First-principles data

Task: estimate the RPBE result for the (100) monoclinic Sr2MgB2S6 surface [C2/m] (14.5 Å slab).
Answer: electron affinity 2.76 eV

Task: estimate the revPBE+D3(BJ) result for the (0001) surface of InC [P63/mmc] (5.0 Å film) (remark: doubtful: it includes the strain energy of another functional's geometry).
Answer: surface energy 0.71 J/m2

Q: What does r2SCAN give for a sheet of orthorhombic C [Fmmm] (5 monolayers)?
A: The work function is 4.30 eV.
In the lab, C (graphene, P63/mmc) shows a work function of 4.6 eV (monolayer).

Q: What does rev-vdW-DF2 give for rhombohedral SnBiSbTe4 [R3m]?
A: The theoretical smallest direct gap is 0.211 eV.

Task: estimate the PBEsol result for a (010) film of Ta2O5 (approx. thickness 13 Å, Se instead of the outermost O).
Answer: density of states within about 0.2 eV of the Fermi level 0.377 states/eV per atom

Q: What does PBEsol give for triclinic ordered Al0.25In0.5Ga0.25P0.75As0.25 [P1]?
A: The energy of mixing from In3GaP3As and Al3GaP3As in the Cm structure is 6.855 meV/atom.

Q: What does LDA give for a sheet of rhombohedral WSSe [R3m] (1-layer-thick film)?
A: The theoretical smallest direct gap is 1.839 eV.
As measured, WSSe (alloy, P63/mmc) has an optical gap of 1.77 eV (1 layer, micro-photoluminescence peak).

Task: estimate the PET-OMat-S (machine-learned potential) result for AlB3P4 [P-43m].
Answer: energy of mixing from AlP and BP in the F-43m structure 255.5 meV/atom